Simulation summary

* GeS2 [I-42d], -1.2% uniaxial strain along [110]: r²SCAN average volume per atom 24.0 Å³ per atom; vs experiment: unstrained GeS2 (I-42d): volume 22.88 Å³/atom (diffraction)
* Fe2CdSiP [I4mm]: GGA-PBEsol lowest zone-centre optic mode frequency (negative when imaginary) 114.9 cm⁻¹
* VOs [Pm-3m]: r²SCAN enthalpy of formation -0.31 eV atom⁻¹
* SrO4 [C2/c]: HSE06 lowest zone-centre optic mode frequency (negative when imaginary) -245.4 cm⁻¹
* Al5Nb [Cm]: r2SCAN+D3(BJ)+SOC enthalpy of formation -0.17 eV atom⁻¹
* AgInSnTe4 [I-4]: GGA-PBEsol CBM effective mass 0.05 m0
* GaIn5As4Sb2 [C222]: HSE06 theoretical band gap 0.24 eV
* Ga2AlN3 [P3m1]: vdW-DF3-opt1 average volume per atom 11.1 Å³ per atom
* WO3 [Pbcm], +1.5% uniaxial strain along [100]: PET-OMat-S (machine-learned potential) (remark: doubtful) average volume per atom 14.5 Å³ per atom; vs experiment: unstrained WO3 (P21/c): volume 13.24 Å³/atom (diffraction)
* AuCdSr2 [Amm2]: PET-OMat-S (machine-learned potential) bulk modulus B0 29 GPa
* RuLaBa2O6 [P-1], at 8 GPa: r²SCAN (remark: not the ground state) magnetic moment 0.30 μB/atom
* AuMoZr2 [Fm-3m], on the lattice of Ti2MoAu: LDA lowest zone-centre optic mode frequency (negative when imaginary) 183.3 cm⁻¹
* InPd [P63/mmc]: HSE06 (remark: without LO-TO splitting) highest Γ-point phonon frequency 186 cm⁻¹
* Hg3Cd2Te5 [R3m]: PET-MAD-S 1.6+D3(BJ) (machine-learned potential) enthalpy of formation -0.33 eV atom⁻¹
* CuBa2O2F [R-3m], +2% biaxial strain in the (0001) plane: r²SCAN lowest zone-centre optic mode frequency (negative when imaginary) 53.68 cm⁻¹, average electronic part of the relative permittivity 3.500, isotropically averaged refractive index n(λ → ∞) 1.871, linear birefringence (e-ray index minus o-ray index) -0.122
* ZnMg3O4 [R-3m], +0.8% uniaxial strain along [1-100]: r²SCAN c 29.14 Å, volumetric mass density 4.462 g/cm^3, average nearest-neighbor distance ⟨dNN⟩ 2.099 Å, d_min(Zn–first shell) 2.132 Å, longest center-to-vertex distance in the Zn coordination polyhedron 2.151 Å, mean transverse normal strain -0.167 %
* ZnAg2CdBa [F222]: r²SCAN average volume per atom 25.1 Å³ per atom
* Mg3Se2Te [Imm2]: r²SCAN enthalpy of formation -1.32 eV atom⁻¹
* Li2RbKTe2 [P4mm]: r2SCAN+D4 frequency of the highest optical mode at Γ in the computed cell 327.5 cm⁻¹
* WNb [Cmmm]: r²SCAN N(E) within ~0.2 eV of EF 0.668 states/eV per atom, avg. Fermi velocity vF 7.090 10⁵ m/s, Hill-averaged shear modulus GH 71.75 GPa, Hill-averaged Young's modulus 196.1 GPa, polycrystalline Poisson's ratio ν (Hill average) 0.367, longitudinal wave velocity of the polycrystalline aggregate 4.988 km/s
* Ga2In2As3Sb [Amm2]: r2SCAN+SOC average volume per atom 27.1 Å³ per atom
* ScZn2LiSe4 [I-42m], at 1.5 GPa: r²SCAN theoretical smallest valence-to-conduction band gap at the same k-point 2.626 eV
* InGaSrS4 [P4/nbm]: HSE06 enthalpy of formation -1.19 eV atom⁻¹
* HfHgCl6 [R-3]: r²SCAN CBM effective mass 0.75 m0
* AlNi2Y2 [Immm], on the lattice of Er2Ni2Al: GGA-PBEsol average nearest-neighbor distance ⟨dNN⟩ 2.616 Å, mean bond length between the Y site and its 15 nearest neighbours 3.136 Å
* W2VNb [Cmmm]: GGA-PBEsol N(E) within ~0.2 eV of EF 0.731 states/eV per atom, avg. Fermi velocity vF 5.268 10⁵ m/s, Hill-averaged shear modulus GH 95.15 GPa, Hill-averaged Young's modulus 253.8 GPa, free-carrier plasma energy averaged over all directions 7.058 eV, directionally averaged resistivity–mean free path product 7.085 10⁻¹⁶ Ω m²
* AgIrLa2 [P4/mmm]: HISS+SOC theoretical band gap 0.00 eV
* MnHfSc2 [P4/mmm]: GGA-PBEsol longitudinal wave velocity of the polycrystalline aggregate 4.071 km/s, S-wave velocity of the polycrystalline material 2.026 km/s, θD from the mean sound velocity 253.9 K
* MgCN2 [P63/mmc], at 3 GPa: r²SCAN (remark: without LO-TO splitting) highest Γ-point phonon frequency 2339 cm⁻¹
* CdI2-type HfSe2, +1.5% biaxial strain in the (0001) plane, other dimensions held: HSE06+D3(BJ) theoretical smallest valence-to-conduction band gap at the same k-point 2.200 eV; vs experiment: unstrained HfSe2 (1T, P-3m1): smallest direct gap 2.02 eV (reflectivity)
* BaS2O6 [R3]: r2SCAN+D3(BJ) (remark: doubtful) c 15.72 Å
* LaCaBa10 [I4/mmm], -1% biaxial strain in the (100) plane: GGA-PBEsol N(E) within ~0.4 eV of EF 1.486 states/eV per atom, energy relative to the unstrained structure 0.875 meV per atom, ⟨σ∥⟩ (tension positive) -0.264 GPa